Simulation summary

Crystal & Space group & Case & Method & Remark & Maximum zone-center phonon frequency (no LO-TO splitting) [cm^-1] & expt. \\
\hline
trigonal CaZn₂P₂ & P3̄m1 & -3% uniaxial strain along [0001] & DFT (PBEsol) & without LO-TO splitting & 309 & - \\
rhombohedral InBNP & R3m & - & DFT (PBE) & without LO-TO splitting & 933 & - \\
rhombohedral PbSnSeTe & R3m & - & DFT (PBEsol) & without LO-TO splitting & 122 & - \\
tetragonal SMoO₆ & P4/mbm & - & PET-OMat-S (machine-learned potential) & without LO-TO splitting & 967 & - \\
rhombohedral ZnTiSb₂ & R3m & - & PET-OMAD-S (machine-learned potential) & without LO-TO splitting & 257 & - \\
tetragonal HfZrO₄ (HZO) & P4̄m2 & +2.4% uniaxial strain along [001] & DFT (PBEsol) & without LO-TO splitting & 660 & - \\
cubic Ru₂GeSi & Fm3̄m & - & DFT (r2SCAN) & without LO-TO splitting & 271 & - \\
tetragonal TiO₂ (titanium dioxide) & P4₂/nmc & on the lattice of ZrO2 & rigid-ion Morse (force field) & without LO-TO splitting & 835 & unstrained TiO2 (P42/mnm): highest zone-centre phonon 828 cm⁻¹ (300 K, polarised Raman) \\
alpha-tin & Fd3̄m & - & LAK & without LO-TO splitting & 168 & Sn (diamond cubic (alpha-Sn), Fd-3m): highest zone-centre phonon 198 cm⁻¹ (film, 300 K, Raman spectroscopy) \\
tetragonal Ge (germanium) & I4/mmm & - & DFT (PBE) & without LO-TO splitting & 279 & Ge (Fd-3m): highest zone-centre phonon 301 cm⁻¹ (Raman spectroscopy) \\
rhombohedral LiNbO₃ (lithium niobate) & R3m & - & PET-MAD-S 1.6 (machine-learned potential) & without LO-TO splitting & 708 & LiNbO3 (R-3): highest zone-centre phonon 738 cm⁻¹ (powder, Raman scattering) \\
trigonal TlIn₂P₃ & P3m1 & +3% uniaxial strain along [1-100] & DFT (PBEsol) & without LO-TO splitting & 318 & - \\
orthorhombic NiCu₂Al & Cmmm & - & EAM (force field) & doubtful: it relaxed to a cell whose proportions differ from the given one's by over 8%; without LO-TO splitting & 324 & - \\
trigonal FeNiO₂ & P3m1 & - & SevenNet-0 (machine-learned potential) & without LO-TO splitting & 503 & - \\
tetragonal HfTiO₄ (hafnium titanate) & I4̄m2 & +2.4% biaxial strain in the (001) plane & DFT (LDA) & without LO-TO splitting & 644 & - \\
zinc-blende gallium phosphide & - & -3% biaxial strain in the (001) plane & DFT (PBE) & without LO-TO splitting & 360 & unstrained GaP (zinc blende, F-43m): highest zone-centre phonon 367 cm⁻¹ (Raman spectroscopy) \\
orthorhombic Ga₄PAs₃ & Amm2 & on the lattice of In4PAs3 & GFN1-xTB (tight binding) & without LO-TO splitting & 225 & - \\
cubic IrSi (iridium monosilicide) & P2₁3 & - & SevenNet-0 (machine-learned potential) & without LO-TO splitting & 281 & - \\
monoclinic ZrSc₅N₆ & C2/m & - & PET-OMat-S (machine-learned potential) & without LO-TO splitting & 613 & - \\
rock-salt hafnium nitride & Fm3̄m & - & DFT (PBE) & without LO-TO splitting & 490 & - \\
tetragonal YIn₂AlN₄ & I4̄m2 & - & PET-OMAD-S (machine-learned potential) & without LO-TO splitting & 569 & - \\
monoclinic PtPd₂TiSi₄ & Pm & - & SevenNet-l3i5 (machine-learned potential) & doubtful: it relaxed to a cell whose proportions differ from the given one's by over 8%; without LO-TO splitting & 380 & - \\
NaBi & P4/mmm & - & DFT (PBEsol) & without LO-TO splitting & 161 & - \\
monoclinic SnGe₂N₄ & Pm & - & MACE-MPA-0 (machine-learned potential) & without LO-TO splitting & 806 & - \\